optB88-vdW gives ZrSSe (P6₃mc, no. 186) a volume per atom of 24 A^3/atom.

DFT-LDA predicts that cristobalite-like GeSe2 (I-42d) has a volume per atom of 25 A^3/atom.

SevenNet-l3i5 (machine-learned potential) predicts that Ta₂O₅ (I4/mmm, no. 139) (external pressure of 6 GPa) has a volume per atom of 19 A^3/atom. As measured, Ta2O5 (Pmmm) at ambient pressure has a volume of 12.73 Å³/atom (diffraction).

PET-OMat-S (machine-learned potential) predicts that Co₃PdSi₄ (R3, no. 146) (external pressure of 16 GPa) has a volume per atom of 11 A^3/atom.

GFN1-xTB (tight binding) predicts that NbW3S7Se (Pm) (+0.75% uniaxial strain along [010]) has a volume per atom of 17 A^3/atom.

MACE-MPA-0 (machine-learned potential) gives Nb₂ZrN₃ (P3̄m1, no. 164) a volume per atom of 11 A^3/atom.

DFT (PBEsol) gives Ba2ZrTiO6 (P4/mmm) (at 12 GPa) a volume per atom of 13 A^3/atom.

DFT-LDA gives ordered InP₀.₅As₀.₅ (P3m1, no. 156) a volume per atom of 26 A^3/atom.

rigid-ion Morse (force field) predicts that Ba₃ZrTi₂O₉ (Amm2, no. 38) (remark: doubtful) has a volume per atom of 14 A^3/atom.

PET-OMat-S+D3(BJ) (machine-learned potential) predicts that ordered Cd₂MnSe₁.₅Te₁.₅ (Pm, no. 6) ((001) biaxial strain, ε = -3.6%) has a volume per atom of 29 A^3/atom.

DFT (PBEsol) predicts that NbWTa2Ge8 (Pmmm) has a volume per atom of 16 A^3/atom.

DFT (PBEsol) gives Nb₄CN₃ (Imm2, no. 44) (uniaxial strain ε = +3.6% along [010]) a volume per atom of 11 A^3/atom.

DFT (PBEsol) predicts that ordered Sn₀.₅Ge₀.₅S₀.₅Se₀.₅ (P3m1, no. 156) has a volume per atom of 24 A^3/atom.

DFT (PBE) predicts that SrPbAsI (Pmm2, no. 25) (external pressure of 1.5 GPa) has a volume per atom of 45 A^3/atom.

DFT (PBE) predicts that ordered MgSe₀.₄Te₀.₆ (R3m, no. 160) has a volume per atom of 31 A^3/atom.

DFT (PBE) gives ordered Sn₀.₂₅Ge₀.₅Si₀.₂₅O₂ (Cmm2, no. 35) ((001) biaxial strain, ε = -1%) a volume per atom of 10 A^3/atom.

r2SCAN meta-GGA gives Ta (Im-3m) (at 10 GPa) a volume per atom of 17 A^3/atom. When Ta (Im-3m) at ambient pressure is measured, the volume is 18.01 Å³/atom (diffraction).

PET-OMAD-S (machine-learned potential) predicts that SrLaCuO4 (Cmmm) (-2.4% biaxial strain in the (001) plane) has a volume per atom of 13 A^3/atom.

rev-vdW-DF2 predicts that WReS₄ (P6̄m2, no. 187) has a volume per atom of 18 A^3/atom.

PBE+D3(BJ) gives SbNbBi2Br2 (P-6m2) a volume per atom of 26 A^3/atom.

PBE+D3(BJ) predicts that CuInI₄ (R3̄m, no. 166) ((0001) biaxial strain, ε = -1.5%) has a volume per atom of 31 A^3/atom.

GFN1-xTB (tight binding) gives AlB₇N₈ (Cm, no. 8) ((001) biaxial strain, ε = +2%) a volume per atom of 7 A^3/atom.

DFT (PBE) predicts that TaNbO5 (I4mm) has a volume per atom of 19 A^3/atom.

DFT (PBE) predicts that ordered Si₀.₅Ge₀.₅ (Pm, no. 6) (uniaxial strain ε = -1.6% along [010]) has a volume per atom of 22 A^3/atom.

DFT (PBEsol) predicts that CuSbTe₂ (P3m1, no. 156) has a volume per atom of 30 A^3/atom.

WC predicts that Si (Pm3̄m, no. 221) has a volume per atom of 16 A^3/atom. In experiments on Si (Fd-3m), the volume is 20.02 Å³/atom (300 K, diffraction).

r2SCAN meta-GGA predicts that MgHfHg6 (P-6m2) (-1.5% uniaxial strain along [0001]) has a volume per atom of 21 A^3/atom.

AM05 gives In₂GaSb₃ (Imm2, no. 44) (uniaxial strain ε = +2.4% along [100]) a volume per atom of 33 A^3/atom.

r2SCAN meta-GGA gives AgCd₂AlTe₄ (P1, no. 1) a volume per atom of 33 A^3/atom.

DFT (PBEsol) gives ordered GaP₀.₅As₀.₅ (P3m1, no. 156) a volume per atom of 21 A^3/atom.

r2SCAN meta-GGA gives MgAu₂PbSn₂ (R3m, no. 160) a volume per atom of 25 A^3/atom.

PET-OMat-S+D3(BJ) (machine-learned potential) gives Ga₃PAs₂ (Cc, no. 9) ((010) biaxial strain, ε = +1.5%) a volume per atom of 22 A^3/atom.